Simulation summary

Compound & Space group & Case & experiment & Method & Result \\
\hline
ZrSeTe & - & atomically thin sheet & - & PBE+D3(BJ) & a 3.758 angstrom; average nearest-neighbor distance 2.765 angstrom; height difference Δz between the highest and lowest atoms 3.547 angstrom \\
CaMgAsI & No. 25 & - & - & PBEsol & a 4.500 angstrom; cell length b 4.709 angstrom; c lattice constant 6.749 angstrom; mass per unit volume 3.091 g/cm^3; average nearest-neighbor distance 2.719 angstrom; average distance from I to its 4 nearest neighbors 3.097 angstrom \\
BiSbSeTe$_{2}$ & - & atomically thin sheet, parallel bilayer, Te-on-Se stacking & - & PBE+D3(BJ) & a 4.227 angstrom; average nearest-neighbor distance 3.013 angstrom; height difference Δz between the highest and lowest atoms 17.07 angstrom; vertical separation of the two layer centers 9.912 angstrom \\
CoNiSi4 & P4/mmm & - & - & PBE & a 3.801 angstrom; c lattice constant 5.391 angstrom; mass per unit volume 4.902 g/cm^3; average nearest-neighbor distance 2.321 angstrom; average distance from Si to its 4 nearest neighbors 2.330 angstrom \\
A15 Nb$_{3}$Ga & - & - & a = 5.17 Å (A15) & PBE & a 5.178 angstrom; mass per unit volume 8.336 g/cm^3; average nearest-neighbor distance 2.665 angstrom; average distance from Ga to its 12 nearest neighbors 2.895 angstrom \\
LaScTa2O8 & Cm & - & - & PBEsol & a 14.95 angstrom; cell length b 3.889 angstrom; c lattice constant 5.494 angstrom; mass per unit volume 7.022 g/cm^3; average nearest-neighbor distance 1.976 angstrom; conventional-cell β 94.10 ° \\
GeSb2S4 & - & sheet & - & rev-vdW-DF2 & a 3.843 angstrom; average nearest-neighbor distance 2.657 angstrom; height difference Δz between the highest and lowest atoms 10.06 angstrom \\
cristobalite-like GeSe2 & I-42d & - & a = 5.731, c = 9.691 Å (powder X-ray diffraction); GeSe2 (layered, α-GeS2 type, P21/c): density 4.39 g/cm³ & PBEsol & a 5.788 angstrom; c lattice constant 9.610 angstrom; mass per unit volume 4.757 g/cm^3; average nearest-neighbor distance 2.377 angstrom; average distance from Ge to its 4 nearest neighbors 2.377 angstrom \\
ZrSnS$_{4}$ & No. 12 & - & - & r²SCAN+D3(BJ) & a 13.33 angstrom; cell length b 3.654 angstrom; c lattice constant 6.410 angstrom; mass per unit volume 4.059 g/cm^3; average nearest-neighbor distance 2.555 angstrom; conventional-cell β 117.6 ° \\
WSSe & - & sheet, two layers, parallel, Se over S & - & PBE+D3(BJ) & a 3.217 angstrom; average nearest-neighbor distance 2.454 angstrom; height difference Δz between the highest and lowest atoms 10.10 angstrom; vertical separation of the two layer centers 6.836 angstrom \\
LaTeCl & No. 62 & - & a = 7.952, b = 4.508, c = 9.404 Å (X-ray diffraction, on the paper's own axes) & PBE & a 8.015 angstrom; cell length b 4.533 angstrom; c lattice constant 9.478 angstrom; mass per unit volume 5.824 g/cm^3; average nearest-neighbor distance 3.118 angstrom; average distance from Cl to its 12 nearest neighbors 3.432 angstrom \\
Bi$_{2}$SeTe$_{2}$ & - & atomically thin sheet, 180°-twisted bilayer, Te-on-Se stacking & - & PBE+D3(BJ) & a 4.265 angstrom; average nearest-neighbor distance 3.048 angstrom; height difference Δz between the highest and lowest atoms 17.38 angstrom; vertical separation of the two layer centers 10.11 angstrom \\
Pd$_{2}$AsPBr$_{2}$ & No. 4 & - & - & PBE & a 5.867 angstrom; cell length b 6.870 angstrom; c lattice constant 6.820 angstrom; mass per unit volume 5.782 g/cm^3; average nearest-neighbor distance 2.366 angstrom; conventional-cell β 90.42 ° \\
ferroelectric LiNbO3 & R3c & - & a = 5.15, c = 13.86 Å (hexagonal, single crystal), density 4700 kg/m³ (single crystal, trigonal 3m) & PBE & a 5.183 angstrom; c lattice constant 14.00 angstrom; mass per unit volume 4.523 g/cm^3; average nearest-neighbor distance 1.923 angstrom; average distance from Li to its 6 nearest neighbors 2.171 angstrom \\
InTe & - & atomically thin sheet & - & PBE+D3(BJ) & a 4.308 angstrom; average nearest-neighbor distance 2.823 angstrom; height difference Δz between the highest and lowest atoms 5.609 angstrom \\
ordered Ga$_{0.5}$Al$_{0.5}$Bi & No. 156 & - & - & PBEsol & a 4.470 angstrom; c lattice constant 7.358 angstrom; mass per unit volume 6.713 g/cm^3; average nearest-neighbor distance 2.741 angstrom; average distance from Bi to its 4 nearest neighbors 2.745 angstrom \\
GaSe & - & atomically thin sheet, parallel bilayer, Se-on-Ga stacking & - & PBE+D3(BJ) & a 3.771 angstrom; average nearest-neighbor distance 2.462 angstrom; height difference Δz between the highest and lowest atoms 12.77 angstrom; vertical separation of the two layer centers 7.954 angstrom \\
RbLiSe & P4/nmm & - & - & r²SCAN & a 4.602 angstrom; c lattice constant 7.521 angstrom; mass per unit volume 3.574 g/cm^3; average nearest-neighbor distance 2.926 angstrom; average distance from Se to its 4 nearest neighbors 2.669 angstrom \\
ordered In$_{0.5}$Ga$_{0.5}$S$_{0.5}$Se$_{0.5}$ & - & atomically thin sheet & - & PBE+D3(BJ) & a 3.799 angstrom; average nearest-neighbor distance 2.514 angstrom; height difference Δz between the highest and lowest atoms 5.051 angstrom \\
BiSbTe3 & - & sheet, two layers, turned 180°, Te over a deeper Te & - & PBE+D3(BJ) & a 4.289 angstrom; average nearest-neighbor distance 3.053 angstrom; height difference Δz between the highest and lowest atoms 17.78 angstrom; vertical separation of the two layer centers 10.27 angstrom \\
ordered CdS$_{0.5}$Se$_{0.5}$ & No. 186 & - & - & r²SCAN & a 4.251 angstrom; c lattice constant 13.88 angstrom; mass per unit volume 5.136 g/cm^3; average nearest-neighbor distance 2.576 angstrom; average distance from S to its 4 nearest neighbors 2.567 angstrom \\
MoSe$_{2}$ & - & atomically thin sheet, bilayer, 0° twist, Se at the hollow site & - & rev-vdW-DF2 & a 3.302 angstrom; average nearest-neighbor distance 2.538 angstrom; height difference Δz between the highest and lowest atoms 9.858 angstrom; vertical separation of the two layer centers 6.506 angstrom \\
CoNiAl$_{2}$ & No. 123 & - & - & PBEsol & a 4.025 angstrom; c lattice constant 2.845 angstrom; mass per unit volume 6.180 g/cm^3; average nearest-neighbor distance 2.465 angstrom; average distance from Ni to its 8 nearest neighbors 2.465 angstrom \\
PtPdSi2 & P21/m & - & - & PBE & a 5.619 angstrom; cell length b 3.574 angstrom; c lattice constant 6.064 angstrom; mass per unit volume 9.754 g/cm^3; average nearest-neighbor distance 2.447 angstrom; conventional-cell β 90.16 ° \\
rock salt AlP & - & - & AlP (F-43m): density 2.38 g/cm³ (298 K) & PBE & a 5.070 angstrom; mass per unit volume 2.953 g/cm^3; average nearest-neighbor distance 2.535 angstrom; average distance from P to its 6 nearest neighbors 2.535 angstrom \\
IrCo2Pt & C2/m & - & - & PBEsol & a 8.545 angstrom; cell length b 2.646 angstrom; c lattice constant 4.602 angstrom; mass per unit volume 16.39 g/cm^3; average nearest-neighbor distance 2.576 angstrom; conventional-cell β 100.3 ° \\
SnBiSbTe$_{4}$ & - & atomically thin sheet, parallel bilayer, Te-on-Bi stacking & - & rev-vdW-DF2 & a 4.376 angstrom; average nearest-neighbor distance 3.093 angstrom; height difference Δz between the highest and lowest atoms 25.55 angstrom; vertical separation of the two layer centers 14.32 angstrom \\
WTiO$_{4}$ & No. 65 & - & - & PBE & a 6.681 angstrom; cell length b 6.919 angstrom; c lattice constant 2.873 angstrom; mass per unit volume 7.395 g/cm^3; average nearest-neighbor distance 1.991 angstrom; average distance from Ti to its 6 nearest neighbors 1.999 angstrom \\
LuTlPI & - & atomically thin sheet, 180°-twisted bilayer, Tl-on-I stacking & - & rev-vdW-DF2 & a 4.048 angstrom; average nearest-neighbor distance 2.861 angstrom; height difference Δz between the highest and lowest atoms 14.48 angstrom; vertical separation of the two layer centers 9.278 angstrom \\
HfSTe & - & sheet, two layers, turned 180°, S over Te & - & PBE+D3(BJ) & a 3.750 angstrom; average nearest-neighbor distance 2.653 angstrom; height difference Δz between the highest and lowest atoms 10.09 angstrom; vertical separation of the two layer centers 6.859 angstrom \\
Ti2SiGe & Pmmm & - & - & PBE & a 3.661 angstrom; cell length b 3.788 angstrom; c lattice constant 4.457 angstrom; mass per unit volume 5.277 g/cm^3; average nearest-neighbor distance 2.634 angstrom; average distance from Ge to its 12 nearest neighbors 2.814 angstrom \\
TaS$_{2}$ & - & atomically thin sheet, parallel bilayer, S-on-Ta stacking & - & PBE+D3(BJ) & a 3.305 angstrom; average nearest-neighbor distance 2.469 angstrom; height difference Δz between the highest and lowest atoms 9.119 angstrom; vertical separation of the two layer centers 5.980 angstrom \\